Computed values

When Li3CaHf8Zr4N16 (#139) is calculated with r2SCAN, the minimum plasma frequency over polarization directions is 5.33 eV, the intermediate principal plasma energy normalized to the largest is 1, the flat-surface solar absorptance is 45 %, the visible light transmittance of a film 10 nm thick is 83 %, the negative of the ratio of the real to the imaginary part of the permittivity at 633 nm is 0.00 and the optical reflectivity at a wavelength of 633 nm is 6 %. We ran r2SCAN+D3 on the (01-11) surface of RhPt2 (P-3m1) and found that its surface energy γ is 2.31 J/m2. We ran HSE06 on ordered Sn0.75Ge0.25Te (#160) and found that its calculated bandgap energy is 0.57 eV. We ran r2SCAN on WAl3 (#194) and found that its formation energy from the elements is 0.01 eV atom⁻¹. We ran r2SCAN on Sc2Cu2Si3 (#63) and found that its density is 4.66 g/cm3, its decomposition energy (negative if stable) is 2 meV atom⁻¹, its atomization energy per atom is 4.90 eV atom⁻¹ and its DOS at the Fermi level is 0.26 per eV per atom. We ran r2SCAN on RbBa3O2(101) surface (#59) and found that its vacuum work function is 2.19 eV. We ran HSE06 on TlScS2 (#194) and found that its calculated bandgap energy is 1.44 eV. As measured, it has a band gap of 1.51 eV (optical). We ran r2SCAN on ErInO3 (#161) and found that its mean longitudinal optical phonon energy ħω_LO is 70 meV, its high-frequency dielectric constant ε_∞ used in the polaron model is 4.09 and its zero-frequency permittivity ε(0) used in polaron modelling is 13.1. We ran r2SCAN on the (10-11) surface of Sc4Hf2Tc3Al3 (P-3m1) and found that its surface energy γ is 1.90 J/m2. When Sc3As2Se (#71) is calculated with r2SCAN, the formation energy from the elements is -1.73 eV atom⁻¹. We ran r2SCAN+rVV10 on the (011) surface of RuW2Te4 (P-1) and found that its surface energy γ is 0.53 J/m2. When Be2TaN3 (#9) is calculated with r2SCAN, the volume is 9.7 A^3/atom.